DFT results

crystal	symmetry	case	method	remark	result	expt.
TiTaCoAl	Pmmm	-	PET-OMat-S (machine-learned potential)	-	atomic volume 14.9 Å³/atom	-
HfO2	P42/nmc	-	WC	-	theoretical energy gap 4.49 eV	HfO2 (P21/c): band gap 5.9 eV
ordered Sn0.5Si1.5GeC	Cmm2	-	PET-OMat-S (machine-learned potential)	-	heat of formation 0.38 eV/atom	-
TiPBr	P3m1	-1% biaxial strain parallel to (0001)	PBE+D3(BJ)	-	atomic volume 20.4 Å³/atom	-
PdNiSn2	Pmn21	on the lattice of PdNiGe2	LDA	-	mean nearest-neighbour distance 2.414 Å; average distance from the Sn site to its 8 nearest neighbors 2.579 Å	-
CsPbClBr2	P4/mmm	-	PBE+D3	-	bulk modulus B_0 26 GPa	-
AgMoP2Se6	C2	-	GGA-PBEsol	doubtful: it includes the strain energy of another functional's geometry	heat of formation -0.11 eV/atom	-
Cr4ZnSnC2	P-6m2	-	GGA-PBE	-	density of states N(E) averaged over approximately E_F ± 0.2 eV 0.950 states/eV per atom; spin polarisation near the Fermi level -3.12 %; largest single-site spin moment (m_max) 0.504 μB	-